compound	symmetry	system	lab value	functional	remark	theoretical electronic band gap [eV]
GeSiO₄	Pc	-1.5% isotropic strain within the (001) plane	-	PBE0@PBE	-	7.4
γ-titanium monohydride	P4₂/mmc	-1.5% isotropic strain within the (001) plane	-	r²SCAN	-	0.0
tungsten molybdenum silicide (WMo₂Si₆)	C222	-1.5% isotropic strain within the (001) plane	-	GGA-PBEsol	-	0.0
zirconium nickel silicide (ZrNiSi₂)	Pmn2₁	-1.5% isotropic strain within the (010) plane	-	GGA-PBE	-	0.0
yttrium scandium aluminum nitride (YSc₂AlN₄)	Cm	(001)-plane biaxial strain: +2%, cell clamped out of plane	-	PBE+rVV10L	-	0.4
titanium orthosilicate (TiSiO₄)	Cmmm	-	-	HSE06	-	2.6
Nb3AsP2	Cm	Cm order with 25% unlike pairs	-	GGA-PBEsol	-	0.0
gallium aluminum antimonide (Ga₄AlSb₅)	I4̄	-	Al0.2Ga0.8Sb (alloy, F-43m): band gap 0.94 eV (300 K, cast ingot, p-type 8.6e17 to 2.8e18 cm-3, optical)	HSE06@PBE	-	1.0
TiSiC₂	R3m	-2% axial strain in the [0001] direction	-	GGA-PBE	-	1.3
zinc-blende gallium nitride	F4̄3m	+0.8% axial strain in the [001] direction	unstrained GaN (zincblende, F-43m): band gap 3.3 eV (0 K, direct)	GW (G₀W₀@PBE)	-	2.4
germanium monosulfide (GeS)	-	2D form	-	GGA-PBEsol	-	1.2
Na2Mg5Sn3	I4/mmm	+1.5% biaxial strain in the (001) plane	-	TPSS	-	0.0
titanium niobium nitride (Ti₂Nb₃N₅)	P6̄m2	-	-	GGA-PBE	-	0.0
Pb2ZrTiO6	Amm2	-	-	LDA	-	2.2
indium aluminum nitride (InAlN₂)	P3m1	at a pressure of 4.5 GPa	Al0.5In0.5N (alloy, wurtzite, P63mc): optical gap 2.56 eV (film, sputtered on sapphire, degenerate n-type 10^20-10^21 cm-3, Burstein-Moss shifted)	GW (G₀W₀@PBE)	-	1.8
zinc-blende ZnO	-	+1.5% isotropic strain within the (111) plane	unstrained ZnO (zinc blende, F-43m): band gap 3.27 eV	HSE06	-	2.1
MgZnNBr	R3m	at a pressure of 1 GPa	-	PBE+D3(BJ)	-	1.3
Sr2Mn2O5	Pbam	no spin	-	LDA+U	doubtful: so small a gap may close between the k-points	0.1
In₃SbP₂	I4̄m2	-1.5% isotropic strain within the (110) plane	-	GGA-PBE	-	0.0
yttrium gallium indium nitride (YGa₂InN₄)	P2/m	-	-	HSE06	-	1.3
lead zirconium tin oxide (Pb₂ZrSnO₆)	Fm3̄m	-	-	GGA-PBE	-	2.5
indium gallium oxide (InGaO₃)	R3̄	-3% axial strain in the [112̄0] direction	unstrained InGaO3 (β-Ga2O3 type, C2/m): band gap 3.3 eV (approximate)	vdW-DF2	-	1.4
Cd₃S₂Te	P3m1	-	-	HSE06	-	0.7
hafnium oxide (HfO₂)	P4₂/nmc	-3.6% isotropic strain within the (001) plane	unstrained HfO2 (P21/c): band gap 5.9 eV	mBJ	-	6.5